Computed values

At the HSE06 level, ZnNi2Sc3 in P4/mmm, No. 123 shows a bulk elastic modulus of 97 GPa.
At the SevenNet-0 (machine-learned potential) level, Sn2Ge7CSi2 in P1, No. 1 shows a ΔH_f of 0.21 eV/atom.
According to r2SCAN, ordered Cd0.75Mg0.25S0.25Te0.75 in R3m, No. 160 (remark: doubtful) has a lattice thermal conductivity κ_L along c at 300 K of 3.529 W/(m·K).
At the SOGGA11 level, CuAuIrTi in Pmmm, No. 47 shows a computed electronic band gap of 0.00 eV.
According to PBEsol, SnPtY in P63mc, No. 186 has a min. optical phonon freq. at Γ (imag. as negative) of 56.07 cm^-1.
According to LDA, SnNi2Zr2 in Cmmm, No. 65 (+1.5% isotropic strain within the (010) plane) has a mean atomic volume of 16.9 Å^3/atom. In the lab, unstrained SnNi2Zr2 (P4/mbm) shows a volume of 17.05 Å³/atom (diffraction).
At the SevenNet-l3i5 (machine-learned potential) level, CaRhAs in P-6m2 shows a min. optical phonon freq. at Γ (imag. as negative) of 91.53 cm^-1.
At the PBEsol level, InIrFeHf in F-43m, No. 216 (+1.2% isotropic strain within the (110) plane) shows a mean atomic volume of 15.9 Å^3/atom.
According to PET-OMat-S (machine-learned potential), CdHgZnSe3 in Pmm2 (remark: without LO-TO splitting) has a top zone-centre optical mode of 204 cm^-1.
According to r2SCAN, InGa2AlP4 in P-42m has a ΔH_f of -0.52 eV/atom.
According to SG4, HfTaWMo in Cmm2 (on the lattice of TiTaWMo) has a D(E) averaged from about 0.2 eV below to about 0.2 eV above E_F of 0.916 states/eV per atom, an average Fermi velocity of 4.641 10⁵ m/s, a Drude plasma energy ħω_p averaged over directions of 7.335 eV and a product of resistivity and electron mean free path, averaged over directions of 6.223 10⁻¹⁶ Ω m².
According to PET-MAD-S 1.6 (machine-learned potential), CdBePo2 in Pmn21, No. 31 has a bulk elastic modulus of 39 GPa.
At the r2SCAN level, ZrCaGeO5 in C2/c, No. 15 (+1.6% isotropic strain within the (001) plane) (remark: without LO-TO splitting) shows a top zone-centre optical mode of 847 cm^-1.
According to PBEsol+SOC, FeKO3 in R3, No. 146 has a maximum spin magnetic moment on a single atom of 2.100 μB and a largest absolute orbital contribution to an atom's magnetic moment of 0.002 μB.
According to HSE03, Bi2Ca3Ba3SbH3 in R32, No. 155 has a computed minimum direct band gap of 1.077 eV.
At the LDA level, LaRhSi2 in R-3m shows a computed electronic band gap of 0.00 eV. When LaRhSi2 (oC16 (CeNiSi2 type), Cmcm) is measured, the band gap is 0 eV (a metal, no gap).
According to PBEsol+D4, rock-salt ZnO in Fm-3m has a mean atomic volume of 9.6 Å^3/atom. As measured, ZnO (P63mc) has a volume of 11.90 Å³/atom (298 K, diffraction).
At the PET-OMAD-S (machine-learned potential) level, AlCdAsSe in R3m, No. 160 shows a mean atomic volume of 25.1 Å^3/atom.
According to MS0, MoTiGeSi3 in C2, No. 5 has a ΔH_f of -0.29 eV/atom.
According to TPSSh, Sc6WO12 in R-3 (+5.4% shear strain between [1-100] and [0001]) has a computed minimum direct band gap of 4.333 eV.
At the LDA level, AlSc2BiN4 in Pmmm, No. 47 (remark: doubtful: it includes the strain energy of another functional's geometry) shows a ΔH_f of -1.20 eV/atom.
At the PBEsol level, ordered In0.75Ga0.25P0.5Sb0.5 in C2, No. 5 (+1% isotropic strain within the (100) plane) shows a min. optical phonon freq. at Γ (imag. as negative) of 49.60 cm^-1.
At the HSE06 level, CdRb2GeSe4 in I-42m, No. 121 (using the K2CdGeSe4 cell parameters) shows a computed minimum direct band gap of 2.995 eV.
According to BEEF-vdW, Ti2N (dititanium nitride) in P-3m1, No. 164 has an ab-plane ρ × λ of 8.755 10⁻¹⁶ Ω m² and a ρλ figure of merit for c-axis transport of 7.292 10⁻¹⁶ Ω m².